First-principles data

Q: What does r2SCAN+rVV10 give for tetragonal CuThAsO in P4/nmm?
A: The net magnetic moment μ is 0.0 μ_B/atom.

Q: What does HSE06+D3 give for rhombohedral Ga$_{2}$CdSe$_{2}$S$_{2}$ in R$\bar{3}$m?
A: The E$_{f}$ is -0.7 eV per atom.

Q: What does r2SCAN+rVV10 give for cubic SnIrY$_{2}$ (331) in Fm$\bar{3}$m?
A: The surface energy is 0.9 J m⁻².

Task: estimate the VASP (PBEsol with hybrid band edges) result for CdTe doped to 10^17.3 cm⁻³ with arsenic and grown at 600 °C with the anion chemical potential a fraction 0.1 of the way from the anion-poor to the anion-rich limit.
Answer: common logarithm of the number of holes per cubic centimeter 16.69, acceptor ionization energy 0.0729 eV, decimal logarithm of the solubility in atoms per cubic centimetre 18.39 and thermodynamic supersaturation -0.293 eV

Q: What does r2SCAN+rVV10 give for LaPt in Pm-3m?
A: The atomic volume is 24 Å³/atom.

Q: What does HSE06 give for Tl2Zn3S4 in C222?
A: The atomic volume is 23 Å³/atom.

Task: estimate the G₀W₀@r2SCAN result for tetragonal GaLiGeO$_{4}$ in P4$_{1}$22.
Answer: one-shot GW band gap 5.78 eV

Task: estimate the a Pourbaix diagram (r2SCAN, with tabulated energies of ions and oxides) result for trigonal MgAs$_{2}$O$_{6}$ in P$\bar{3}$1m (pH: 7).
Answer: ΔG$_{pbx}$ (pH 7, 1.23 V) 0.11 eV per atom, dissolved plus gaseous atom fraction on an O- and H-free basis (pH = 7, E = 1.23 V) 100 % and volume of oxygen-bearing solid decomposition products relative to the original volume at 1.23 V and pH 7 0.0